First-principles data

When orthorhombic Ta2NbV3Mn6 [Cmmm] is calculated with PBEsol (remark: doubtful: it relaxed to a cell whose proportions differ from the given one's by over 8%), the heat of formation is -0.2 eV per atom. When Sn3Si2C3 [Fmm2] is calculated with r²SCAN, the heat of formation is 0.6 eV per atom. We ran HSE06 on Cu3Au-type Pt3Mg and found that its heat of formation is -0.7 eV per atom. Experiment gives it a formation enthalpy of -0.461 eV per atom (at 298 K, by solution calorimetry). We ran r²SCAN on Pb2Fe2OS2F2 [I4/mmm] and found that its heat of formation is -1.4 eV per atom. We ran r²SCAN+D3(BJ)+SOC on monoclinic Cu2CdSnSeS3 [Cm] and found that its heat of formation is -0.5 eV per atom. We ran LDA on rhombohedral Ge3SeS5 [R3] (remark: doubtful: it includes the strain energy of another functional's geometry) and found that its heat of formation is -0.3 eV per atom. When orthorhombic HgAs2 [Fmmm] is calculated with rev-vdW-DF2, the heat of formation is 0.3 eV per atom. When ZrTi5O6 [P-62m] is calculated with MACE-MPA-0 (machine-learned potential), the heat of formation is -2.5 eV per atom. We ran PBEsol on cubic PdNiIn2 [Fm-3m] and found that its heat of formation is -0.3 eV per atom. When rhombohedral CuGePTe [R3m] is calculated with PBEsol, the heat of formation is 0.0 eV per atom. We ran HSE06 on trigonal W2Cu [P-3m1] and found that its heat of formation is 0.4 eV per atom. When MgCu2InGaS5 [Cm] is calculated with HSE06, the heat of formation is -0.8 eV per atom. We ran r²SCAN on monoclinic Rb2NaInI2Cl2 [P2/m] and found that its heat of formation is -1.6 eV per atom. We ran r²SCAN+rVV10 on cubic Ba6HfO8 [Fm-3m] and found that its heat of formation is -3.1 eV per atom. When rhombohedral ordered In0.8Ga0.2As0.6Sb0.4 [R3m] is calculated with r²SCAN+rVV10, the heat of formation is -0.2 eV per atom. We ran r²SCAN+SOC on monoclinic ordered GeS0.25Se0.5Te0.25 [C2/m] (remark: doubtful: it includes the strain energy of another functional's geometry) and found that its heat of formation is -0.1 eV per atom. We ran PBEsol on tetragonal CaPd2PAs [I4mm] and found that its heat of formation is -0.8 eV per atom. We ran r²SCAN+D3(BJ)-ATM on monoclinic MgBiS2Br [C2/m] (remark: doubtful: it includes the strain energy of another functional's geometry) and found that its heat of formation is -1.2 eV per atom. When orthorhombic Zr3N4 is calculated with r²SCAN+SOC (remark: doubtful: it includes the strain energy of another functional's geometry), the heat of formation is -1.8 eV per atom. We ran PBEsol on AuNiTe2 [R-3m] and found that its heat of formation is -0.1 eV per atom. We ran PET-OMAD-S+D3(BJ) (machine-learned potential) on CsRbTe2 [Pmc21] and found that its heat of formation is -0.9 eV per atom. We ran LDA on InGa5As6 [P-4m2] (remark: doubtful: it includes the strain energy of another functional's geometry) and found that its heat of formation is -0.3 eV per atom. We ran TM on cubic In3Li [Pm-3m] and found that its heat of formation is -0.2 eV per atom. When hexagonal ordered LaAg3Al0.5Ga1.5 [P-6m2] is calculated with PET-OMat-S (machine-learned potential), the heat of formation is -0.3 eV per atom.